Sr2InAg4Ga3 in P-4m2 was studied in PET-OMat-S (machine-learned potential), where its V/N equals 23.4 A^3/atom.

Within PET-MAD-S 1.6 (machine-learned potential), NaLi5Te2F2 in I4/mmm is found to have a V/N of 15.8 A^3/atom.

Within SevenNet-l3i5 (machine-learned potential), Ba<sub>2</sub>Mg<sub>6</sub>Sn<sub>3</sub> in P-62m is found to have a V/N of 30.4 A^3/atom.

Within DFT (r2SCAN), Zn<sub>3</sub>CdSe<sub>4</sub> in Amm2 is found to have a V/N of 25.5 A^3/atom.

Within DFT (r2SCAN), AgHg2AlTe4 in I-42m is found to have a V/N of 33.0 A^3/atom.

Within PET-OMat-S (machine-learned potential), Ir<sub>2</sub>Pt<sub>2</sub>Cu<sub>3</sub> in P-1 is found to have a V/N of 13.9 A^3/atom.

Within DFT (r2SCAN), YbAuIn<sub>2</sub> in Cmcm is found to have a V/N of 23.2 A^3/atom. Experiment gives it a volume of 23.16 Å³/atom (diffraction).

Mn<sub>6</sub>Al<sub>2</sub>GaB<sub>6</sub> in C2/m was studied in DFT (PBEsol), where its V/N equals 8.9 A^3/atom.

Within DFT (r2SCAN), TlAlPo2 in I4/mcm is found to have a V/N of 34.0 A^3/atom.

HfZr<sub>5</sub>In<sub>4</sub> in P4/mmm was studied in DFT (PBEsol), where its V/N equals 21.5 A^3/atom.

Within DFT (r2SCAN), Pt<sub>6</sub>Ag<sub>2</sub>Zn in Fmmm is found to have a V/N of 15.4 A^3/atom.

Rb<sub>2</sub>GeClIBr<sub>2</sub> in Immm was studied in PET-MAD-S 1.6 (machine-learned potential), where its V/N equals 37.9 A^3/atom.

WMoO<sub>6</sub> in Pm was studied in r2SCAN+rVV10, where its V/N equals 12.3 A^3/atom.

Within DFT (r2SCAN), Cd<sub>3</sub>AlGa<sub>2</sub>Bi<sub>3</sub>Te<sub>3</sub> in Cm is found to have a V/N of 33.6 A^3/atom.

LiCu<sub>4</sub>Zn<sub>4</sub> in I4/mmm was studied in HSE03, where its V/N equals 13.2 A^3/atom.

Within DFT (r2SCAN), MgCoSn in P4/nmm (remark: doubtful) is found to have a V/N of 18.4 A^3/atom.

Within EAM (force field), Ti<sub>3</sub>MoPt in Cmcm is found to have a V/N of 16.8 A^3/atom.

Within DFT (r2SCAN), Cu<sub>2</sub>HgSnS<sub>4</sub> in Pmn2<sub>1</sub> is found to have a V/N of 21.3 A^3/atom.

Within PET-OMat-S (machine-learned potential), Ag2GeS2Se in Cmc21 is found to have a V/N of 24.2 A^3/atom.

Within DFT-LDA, MoAl in P4/nmm is found to have a V/N of 14.8 A^3/atom.

Ag<sub>3</sub>AuSb<sub>4</sub>Te<sub>4</sub> in Cm was studied in DFT (PBEsol), where its V/N equals 26.5 A^3/atom.

Within r2SCAN+SOC, Ca<sub>2</sub>PtPd in Fm-3m is found to have a V/N of 21.0 A^3/atom.

GaSe in Fm-3m was studied in GAM, where its V/N equals 23.5 A^3/atom. As measured, GaSe (P63/mmc) has a volume of 24.13 Å³/atom (diffraction).

Nb<sub>2</sub>SnTe<sub>6</sub> in C2/m was studied in DFT-LDA, where its V/N equals 27.5 A^3/atom.